Computed values

At the DFT (r2SCAN) level, calcium cadmium zinc selenide (CaCd₂ZnSe₄) in R3m shows a volume of 28.7 Å³/atom.
At the GFN1-xTB (tight binding) level, hcp Ru (ε_[0001] = +3%, uniaxial) shows a volume of 14.3 Å³/atom. In experiments on unstrained Ru (P63/mmc), the volume is 13.55 Å³/atom (diffraction).
According to PET-MAD-S 1.6 (machine-learned potential), Ge₃P₄ in P6₃/m has a volume of 23.8 Å³/atom.
According to vdW-DF, cesium aluminum silicide (CsAlSi) in P6₃/mmc has a volume of 34.4 Å³/atom.